With TM, we obtain for the Zr-Pd-Cd compound ZrPd2Cd in Fm-3m, #225 an electronic density of states near the Fermi level (within about 0.2 eV) of 0.653 states/eV per atom and a mean Fermi velocity ⟨vF⟩ of 4.866 10⁵ m/s.
Calculations on CaCu2P4 in I4/mmm with SevenNet-0 (machine-learned potential) yield a polycrystalline shear modulus in the Voigt-Reuss-Hill approximation of 11.86 GPa, a Young's modulus E in the Hill approximation of 33.64 GPa, an elastic stiffness coefficient c11 of 88.19 GPa, an elastic stiffness coefficient c12 of 60.52 GPa, an elastic stiffness coefficient c13 of 56.56 GPa and an elastic stiffness coefficient c33 of 90.64 GPa.
In the lab, NaCaAsO4 (Pnma) shows a volume of 14.32 Å³/atom (173 K, diffraction). Calculations on NaCaAsO4 in I-4 with hybrid DFT (HSE06) yield a V/N of 18 Å^3/atom.
Calculations on HfPtS3Te in P3m1, #156 with HSE06+D3(BJ) yield a theoretical minimum direct energy gap of 1.346 eV, a direction-averaged hole mass mh (harmonic mean) of 0.916 m0, a polycrystalline shear modulus in the Voigt-Reuss-Hill approximation of 32.49 GPa, a Young's modulus E in the Hill approximation of 80.18 GPa, an elastic stiffness coefficient c11 of 152.8 GPa and an elastic stiffness coefficient c12 of 38.35 GPa.
With hybrid DFT (HSE06), we obtain for Rb2CdZn2O4 (rubidium cadmium zinc oxide) in C2/m, #12 a theoretical band gap of 2.5 eV.
Calculations on NaLi3Cl4 in Imm2 with DFT (r2SCAN) yield a static dielectric constant κ of 21.
Calculations on CaMgTl2Br6 in R-3 with DFT (r2SCAN) yield an elastic stiffness coefficient c33 of 30.72 GPa, an elastic stiffness coefficient c44 of 5.68 GPa, a highest zone-center phonon frequency of the computed cell of 226.2 cm-1, a Poisson's ratio (Hill) of 0.397, a longitudinal wave speed cL in a polycrystal of 2.525 km s⁻¹ and a transverse sound velocity vt of the polycrystalline aggregate of 1.043 km s⁻¹.
Calculations on AlB2-type YB2 in P6/mmm with DFT (PBEsol) yield an electronic density of states near the Fermi level (within about 0.4 eV) of 0.354 states/eV per atom.
Calculations on Pb2HgO2I2 in C2/m with hybrid DFT (HSE06) yield a theoretical minimum direct energy gap of 2.861 eV.
Calculations on Ti2TaW5 in C2/m (+1.5% biaxial strain in the (001) plane) with DFT (r2SCAN) yield an electronic density of states near the Fermi level (within about 0.2 eV) of 0.875 states/eV per atom, an energy relative to the unstrained structure of 5.603 meV atom⁻¹ and a direction-averaged in-plane stress σip (positive for tension) of 4.037 GPa.
With DFT (r2SCAN), we obtain for the Hf-Ti-Au compound HfTiAu2 in P4mm, #99 (under 7.5 GPa) an electronic density of states near the Fermi level (within about 0.2 eV) of 0.467 states/eV per atom and a mean Fermi velocity ⟨vF⟩ of 4.736 10⁵ m/s.
With DFT (PBEsol), we obtain for CdZn3W4O16 (cadmium zinc tungsten oxide) in P2, #3 ((100)-plane biaxial strain: -1%) a static dielectric constant κ of 18.
With DFT (PBEsol), we obtain for BaHfP2O8 in C2/m (+1.5% uniaxial strain along [001]) an energy relative to the unstrained structure of 0.922 meV atom⁻¹ and a longitudinal stress in uniaxial tension (+) or compression (−) of 1.334 GPa.
Calculations on the Zn-Pd-Cu compound ZnPd2Cu in Fm-3m, #225 ((110)-plane biaxial strain: -1.6%) with DFT (r2SCAN) (remark: without LO-TO splitting) yield an ω_max(Γ) of 235 cm-1.
With hybrid DFT (HSE06), we obtain for Ti3AuN (titanium gold nitride) in Pm-3m, #221 ((001)-plane biaxial strain: +3%) a net magnetic moment μ of 0.3 Bohr magnetons per atom.
With r2SCAN+SOC, we obtain for Mo2RhCo in Pmmm (+2.4% uniaxial strain along [001]) an electronic density of states near the Fermi level (within about 0.2 eV) of 0.587 states/eV per atom and a mean Fermi velocity ⟨vF⟩ of 4.846 10⁵ m/s.
With DFT (PBEsol), we obtain for MgLi2SiTe4 in I-42m, #121 an electron effective mass m* of 0.34 m0.
Calculations on In2GaAsP2 in I-4m2, #119 with DFT (r2SCAN) (remark: without LO-TO splitting) yield an ω_max(Γ) of 335 cm-1.
With hybrid DFT (HSE06), we obtain for CdAlInO4 (cadmium aluminum indium oxide) in Imma, #74 (remark: doubtful) a direction-averaged hole mass mh (harmonic mean) of 1.370 m0.
Calculations on Ta2Mn3Si (tantalum manganese silicide) in R-3m, #166 with SevenNet-l3i5 (machine-learned potential) yield a compression modulus of 234 GPa.
With DFT (LDA), we obtain for RbLi2Sb (rubidium lithium antimonide) in R-3m, #166 a lowest ω_opt(Γ) (< 0 if imaginary) of 54.01 cm-1.
With DFT (r2SCAN), we obtain for ScGaN2 (scandium gallium nitride) in P2/m, #10 a V/N of 10 Å^3/atom.
With DFT (r2SCAN), we obtain for KHBr2 in P63/mmc an electron effective mass m* of 0.44 m0.
With DFT (PBEsol), we obtain for spinel CdIn2O4 in Fd-3m (+2.4% biaxial strain in the (111) plane, other dimensions held) a theoretical band gap of 0.8 eV.